Simulation summary

When KNbO3 (Pm-3m) is measured, the C44 is 90 GPa (cubic, high-temperature cubic phase).
Task: estimate the revTPSS result for cubic perovskite potassium niobate.
Answer: elastic constant C33 405 GPa, elastic constant C44 94.1 GPa and elastic constant C66 94.1 GPa

Experimentally, RbF (Fm-3m) has a shear modulus of 12.74 GPa (rock salt, single crystal, 300 K, Hill average from single-crystal constants, ultrasonic pulse), a Young's modulus of 33.35 GPa (NaCl structure, polycrystal, 298 K, Voigt-Reuss-Hill average of single-crystal constants, from single-crystal elastic constants), a Poisson's ratio of 0.303 (rock salt, single crystal, 300 K, Hill average from single-crystal constants, ultrasonic pulse), a C11 of 57 GPa (rock salt, single crystal) and a C12 of 12.5 GPa (rock salt, single crystal).
Task: estimate the MS2 result for B1 rubidium fluoride.
Answer: isotropic shear modulus 14.6 GPa, isotropic Young's modulus 37.4 GPa, isotropic Poisson's ratio 0.284, elastic constant C11 60.2 GPa, elastic constant C12 13.2 GPa and elastic constant C13 13.2 GPa

Task: estimate the diffusion Monte Carlo result for α-SrSiO3 (C2/c) (on the r2SCAN structure).
Answer: cohesive energy 6.28 eV per atom

When RbAuCl4 (C2/c) is measured, the optical gap is 2.37 eV (layered ABX4 type, monoclinic, powder absorption spectroscopy).
Q: What does HSE06 with spin-orbit coupling give for RbAuCl₄ (rubidium tetrachloroaurate) (C2/c) (lattice parameters and atomic positions from r2SCAN+rVV10)?
A: The calculated band gap is 3.15 eV.

Q: What does GGA-PBE give for GdRh₂Si₂ (I4/mmm)?
A: The volume is 16.7 Å³/atom.

Measurements on EuSe (Fm-3m) find a formation enthalpy of -450.4 kJ/mol (298 K).
Q: What does r²SCAN give for rock-salt europium selenide?
A: The formation energy is -2.33 eV/atom.

In the lab, O7Sr3Ti2 (I4/mmm) shows a = 3.899, c = 20.308 Å (Ruddlesden-Popper n=2).
Q: What does r²SCAN+rVV10 give for n = 2 Ruddlesden–Popper O₇Sr₃Ti₂?
A: The lattice constant a is 3.891 Å and the lattice constant c is 20.288 Å.

Task: estimate the HSE result for CRe₂ (P6₃/mmc).
Answer: volume 11.3 Å³/atom